Within r2SCAN meta-GGA, delta′-NbN (P63/mmc) (+1% uniaxial strain along [0001]) is found to have a volume of 11 Å³ per atom. In the lab, unstrained NbN (P63/mmc) shows a volume of 10.55 Å³/atom (diffraction).
Cu6CdCl8 (Fm-3m) was studied in DFT (PBEsol) (remark: doubtful: it includes the strain energy of another functional's geometry), where its formation energy equals -0.4 eV per atom.
GaAl2Sb3 (Imm2) was studied in r2SCAN meta-GGA, where its electron effective mass equals 0.17 electron masses.
Within PW91+U, a 2D form of Cu2WS4 (+4% uniaxial strain in its plane, at right angles to a shortest lattice vector, other dimensions held) is found to have a hole mass (harmonic mean over directions) of 0.625 m_e, an energy relative to the unstrained cell of 9.268 meV/atom and a uniaxial stress, positive in tension of 1.696 N/m.
Within DFT-LDA, BaSrSnTiO6 (Pmmm) (+1.5% uniaxial strain along [001]) is found to have a theoretical band gap of 2.4 eV.
Within MACE-MPA-0 (machine-learned potential), Li2CdSiO4 (C2221) (+0.5% uniaxial strain along [001]) is found to have an energy relative to the unstrained cell of 0.087 meV/atom and a uniaxial stress, positive in tension of 0.457 GPa.
Within PBE+U, Ba5Ti4CrO15 (Cmmm, No. 65) is found to have a lattice constant a of 5.690 Å, a lattice constant b of 28.45 Å and a lattice constant c of 4.011 Å.
Gd2CuO4 (I4/mmm) (-1.5% uniaxial strain along [110]) was studied in MACE-MPA-0 (machine-learned potential), where its energy relative to the unstrained cell equals 2.566 meV/atom and its uniaxial stress, positive in tension equals -4.219 GPa.
HfVTi2O8 (Cmm2) was studied in DFT (PBEsol), where its largest spin moment on one atom equals 0.883 μB.
BaSr2MgGe2O8 (P-3m1, No. 164) was studied in DFT (PBE), where its electron effective mass equals 0.38 electron masses.
Within DFT-LDA, a sheet of MoS2 (-1% uniaxial strain along a shortest lattice vector) is found to have an ionization energy of 6.2 eV.
Li2SbVO6 (R-3) was studied in DFT (PBEsol), where its bulk modulus equals 156 GPa.
AlB3Sb4 (P-43m, No. 215) (+4.5% shear strain between [001] and [110]) was studied in DFT (PBEsol) (remark: doubtful: it includes the strain energy of another functional's geometry), where its energy relative to the unstrained cell equals 8.175 meV/atom.
In2Hf2O7 (C2/m, No. 12) was studied in r2SCAN meta-GGA, where its theoretical band gap equals 3.2 eV.
orthorhombic CaTiO3 was studied in DFT (PBE), where its theoretical smallest direct gap equals 2.469 eV. As measured, it has a smallest direct gap of 3.5 eV (orthorhombic perovskite, Gamma-Gamma, approximate).
Sr2HfSnO6 (I4/m, No. 87) was studied in DFT (PBEsol) (remark: doubtful: it includes the strain energy of another functional's geometry), where its formation energy equals -2.9 eV per atom.
BaAlSiH (P3m1, No. 156) (+0.5% biaxial strain in the (0001) plane) was studied in LDA (VWN) (remark: doubtful), where its hole mass (harmonic mean over directions) equals 0.709 m_e.
Within DFT (PBEsol), c-HfO2 is found to have a theoretical smallest direct gap of 4.019 eV. As measured, HfO2 (phase not stated) has a smallest direct gap of 5.9 eV.
A 2D form of FeSe (-1.6% biaxial strain in its plane) was studied in PET-OMat-S (machine-learned potential), where its energy relative to the unstrained cell equals 4.345 meV/atom and its mean in-plane stress, positive in tension equals -1.336 N/m.
Within DFT (PBE), MgSc2V2Cd (Cmmm, No. 65) (+0.8% biaxial strain in the (001) plane) is found to have a volume of 20 Å³ per atom.
Within CHGNet 0.3.0+D3(BJ) (machine-learned potential), MgPbGe2N4 (Cm) (at 2 GPa) is found to have a volume of 13 Å³ per atom.
Within DFT (PBE), Al4GaP4Sb (Cm) is found to have a hole mass (harmonic mean over directions) of 0.350 m_e.
TaW6 (C2/m, No. 12) (-2.4% biaxial strain in the (001) plane) was studied in r2SCAN meta-GGA (remark: doubtful), where its energy relative to the unstrained cell equals 33.28 meV/atom.
Within DFT (PBEsol), YScInN3 (Imm2, No. 44) is found to have a static dielectric constant of 53.